Computed values

At the r2SCAN+rVV10 level, KHgSbTe3 [Cmc21] shows a modulus of the antimony nuclear quadrupole coupling e²Qq/h of 17.7 MHz and a highest ν_NQR(Sb) of 5.29 MHz.

According to r2SCAN+rVV10, K2LiNp2S6 [C2/m] has a modulus of the lithium nuclear quadrupole coupling e²Qq/h of 0.032 MHz and a highest ν_NQR(Li) of 0.016 MHz.

At the r2SCAN meta-GGA level, LaMgAl [P63mc] shows a modulus of the magnesium nuclear quadrupole coupling e²Qq/h of 7.95 MHz, a highest ν_NQR(Mg) of 2.38 MHz, an electric field gradient V_zz at Al of 1.11 ×10²¹ V/m², an aluminum electric field gradient (EFG) asymmetry parameter of 0.00, a modulus of the aluminum nuclear quadrupole coupling e²Qq/h of 3.94 MHz and a highest ν_NQR(Al) of 1.18 MHz.

According to r2SCAN meta-GGA, YCo3GeB [P6/mmm] has a modulus of the germanium nuclear quadrupole coupling e²Qq/h of 48.7 MHz, a highest ν_NQR(Ge) of 8.12 MHz, an electric field gradient V_zz at B of -0.23 ×10²¹ V/m², a boron electric field gradient (EFG) asymmetry parameter of 0.00, a modulus of the boron nuclear quadrupole coupling e²Qq/h of 0.226 MHz and a highest ν_NQR(B) of 0.113 MHz.

According to r2SCAN meta-GGA, EuMn2P2 [P-3m1] has a modulus of the manganese nuclear quadrupole coupling e²Qq/h of 13.1 MHz, a highest ν_NQR(Mn) of 3.93 MHz, an electric field gradient V_zz at P of -1.11 ×10²¹ V/m² and a phosphorus electric field gradient (EFG) asymmetry parameter of 0.00.

According to r2SCAN meta-GGA, NaAl(SO4)2 [C2/m] has a modulus of the aluminum nuclear quadrupole coupling e²Qq/h of 2.73 MHz, a highest ν_NQR(Al) of 0.751 MHz, an electric field gradient V_zz at S of -3.40 ×10²¹ V/m², a sulfur electric field gradient (EFG) asymmetry parameter of 0.28, a modulus of the sulfur nuclear quadrupole coupling e²Qq/h of 5.70 MHz and a highest ν_NQR(S) of 2.89 MHz.

According to r2SCAN+U, Li2CaNpCl8 [P-1] has a modulus of the calcium nuclear quadrupole coupling e²Qq/h of 2.72 MHz and a highest ν_NQR(Ca) of 0.543 MHz.

According to r2SCAN+U, Na2Sr2NpO6 [C2/m] has a modulus of the strontium nuclear quadrupole coupling e²Qq/h of 55.6 MHz and a highest ν_NQR(Sr) of 9.22 MHz.

According to r2SCAN meta-GGA, Sc4PtCu2Zn [R-3m] has a modulus of the zinc nuclear quadrupole coupling e²Qq/h of 4.00 MHz and a highest ν_NQR(Zn) of 1.20 MHz.

According to r2SCAN meta-GGA, Ti2VAg [P4/mmm] has a modulus of the vanadium nuclear quadrupole coupling e²Qq/h of 6.85 MHz, a highest ν_NQR(V) of 1.47 MHz, an electric field gradient V_zz at Ag of -9.97 ×10²¹ V/m² and a silver electric field gradient (EFG) asymmetry parameter of 0.00.

According to r2SCAN+rVV10, RbNaBeBr4 [P21/m] has a modulus of the sodium nuclear quadrupole coupling e²Qq/h of 1.08 MHz, a highest ν_NQR(Na) of 0.580 MHz, an electric field gradient V_zz at Be of -0.053 ×10²¹ V/m², a beryllium electric field gradient (EFG) asymmetry parameter of 0.64, a modulus of the beryllium nuclear quadrupole coupling e²Qq/h of 0.068 MHz and a highest ν_NQR(Be) of 0.036 MHz.

According to r2SCAN meta-GGA, Hf2NiIr3Si4 [P-4m2] has a modulus of the nickel nuclear quadrupole coupling e²Qq/h of 9.43 MHz and a highest ν_NQR(Ni) of 4.71 MHz.

According to r2SCAN meta-GGA, ZrCuZnSn [Pmmm] has a modulus of the copper nuclear quadrupole coupling e²Qq/h of 14.3 MHz, a highest ν_NQR(Cu) of 7.28 MHz, an electric field gradient V_zz at Zn of 4.61 ×10²¹ V/m², a zinc electric field gradient (EFG) asymmetry parameter of 0.65, a modulus of the zinc nuclear quadrupole coupling e²Qq/h of 13.6 MHz and a highest ν_NQR(Zn) of 3.81 MHz.

According to r2SCAN meta-GGA, ilmenite lithium niobate has a modulus of the niobium nuclear quadrupole coupling e²Qq/h of 62.5 MHz, a highest ν_NQR(Nb) of 10.4 MHz, an electric field gradient V_zz at O of 1.74 ×10²¹ V/m², an oxygen electric field gradient (EFG) asymmetry parameter of 0.76, a modulus of the oxygen nuclear quadrupole coupling e²Qq/h of 1.08 MHz and a highest ν_NQR(O) of 0.297 MHz. Measurements on LiNbO3 (R3c) find a quadrupole coupling of 22.02 MHz (for Nb, for ⁹³Nb).

At the r2SCAN meta-GGA level, TiCo4Al3 [I4/mmm] shows a modulus of the cobalt nuclear quadrupole coupling e²Qq/h of 19.8 MHz and a highest ν_NQR(Co) of 4.24 MHz.

At the r2SCAN meta-GGA level, La2ScInO [P4/mmm] shows a modulus of the scandium nuclear quadrupole coupling e²Qq/h of 32.5 MHz, a highest ν_NQR(Sc) of 6.96 MHz, an electric field gradient V_zz at In of -6.69 ×10²¹ V/m², an indium electric field gradient (EFG) asymmetry parameter of 0.00, a modulus of the indium nuclear quadrupole coupling e²Qq/h of 125 MHz and a highest ν_NQR(In) of 20.8 MHz.

At the r2SCAN meta-GGA level, Ni5GeSb [P4/mmm] shows a modulus of the antimony nuclear quadrupole coupling e²Qq/h of 90.8 MHz and a highest ν_NQR(Sb) of 27.2 MHz.

According to r2SCAN meta-GGA, ScCr2C2 [Fddd] has a modulus of the chromium nuclear quadrupole coupling e²Qq/h of 10.8 MHz, a highest ν_NQR(Cr) of 5.40 MHz, an electric field gradient V_zz at C of -2.17 ×10²¹ V/m² and a carbon electric field gradient (EFG) asymmetry parameter of 0.67.

According to r2SCAN+rVV10, KZnPuTe3 [Cmcm] has a modulus of the zinc nuclear quadrupole coupling e²Qq/h of 8.94 MHz and a highest ν_NQR(Zn) of 2.56 MHz.

At the r2SCAN meta-GGA level, Mg4PdGa [C2/c] shows a modulus of the gallium nuclear quadrupole coupling e²Qq/h of 25.1 MHz and a highest ν_NQR(Ga) of 12.6 MHz.

At the r2SCAN meta-GGA level, La2MgCu4Si3 [P-4m2] shows a modulus of the magnesium nuclear quadrupole coupling e²Qq/h of 1.13 MHz and a highest ν_NQR(Mg) of 0.338 MHz.

According to r2SCAN meta-GGA, Sc2HfSe4 [Cmmm] has a modulus of the hafnium nuclear quadrupole coupling e²Qq/h of 385 MHz and a highest ν_NQR(Hf) of 82.4 MHz.

According to r2SCAN meta-GGA, Ru2CuZn [P4mm] has a modulus of the zinc nuclear quadrupole coupling e²Qq/h of 1.34 MHz and a highest ν_NQR(Zn) of 0.403 MHz.

At the r2SCAN meta-GGA level, Ba2SrCaPt [P4/mmm] shows a modulus of the strontium nuclear quadrupole coupling e²Qq/h of 56.5 MHz, a highest ν_NQR(Sr) of 9.42 MHz, an electric field gradient V_zz at Ca of -0.04 ×10²¹ V/m², a calcium electric field gradient (EFG) asymmetry parameter of 0.00, a modulus of the calcium nuclear quadrupole coupling e²Qq/h of 0.044 MHz and a highest ν_NQR(Ca) of 0.009 MHz.

According to r2SCAN meta-GGA, MgAg4Zn2Ga2 [C2/m] has a modulus of the zinc nuclear quadrupole coupling e²Qq/h of 3.74 MHz, a highest ν_NQR(Zn) of 1.04 MHz, an electric field gradient V_zz at Ga of 2.68 ×10²¹ V/m², a gallium electric field gradient (EFG) asymmetry parameter of 0.25, a modulus of the gallium nuclear quadrupole coupling e²Qq/h of 11.1 MHz and a highest ν_NQR(Ga) of 5.59 MHz.

At the r2SCAN meta-GGA level, La2CrPt3As4 [P-4m2] shows a modulus of the chromium nuclear quadrupole coupling e²Qq/h of 1.87 MHz and a highest ν_NQR(Cr) of 0.936 MHz.

According to r2SCAN meta-GGA, ZrTiSn [I4/mmm] has a modulus of the titanium nuclear quadrupole coupling e²Qq/h of 5.72 MHz, a highest ν_NQR(Ti) of 1.21 MHz, an electric field gradient V_zz at Sn of -1.40 ×10²¹ V/m² and a tin electric field gradient (EFG) asymmetry parameter of 0.00.

At the r2SCAN meta-GGA level, Ca2Rh4ZnAs3 [P-4m2] shows a modulus of the zinc nuclear quadrupole coupling e²Qq/h of 1.31 MHz and a highest ν_NQR(Zn) of 0.394 MHz.

At the r2SCAN meta-GGA level, HfCuP2 [P4/nmm] shows a modulus of the copper nuclear quadrupole coupling e²Qq/h of 3.22 MHz and a highest ν_NQR(Cu) of 1.61 MHz.

According to r2SCAN meta-GGA, Ti2VGa [P4/mmm] has a modulus of the vanadium nuclear quadrupole coupling e²Qq/h of 4.09 MHz, a highest ν_NQR(V) of 0.877 MHz, an electric field gradient V_zz at Ga of -3.66 ×10²¹ V/m², a gallium electric field gradient (EFG) asymmetry parameter of 0.00, a modulus of the gallium nuclear quadrupole coupling e²Qq/h of 15.1 MHz and a highest ν_NQR(Ga) of 7.56 MHz.

At the r2SCAN meta-GGA level, LiBaNpN3 [Cmcm] shows a modulus of the barium nuclear quadrupole coupling e²Qq/h of 103 MHz and a highest ν_NQR(Ba) of 51.9 MHz.

According to r2SCAN meta-GGA, Pb(PF6)Br [P1] has a modulus of the bromine nuclear quadrupole coupling e²Qq/h of 173 MHz and a highest ν_NQR(Br) of 87.4 MHz.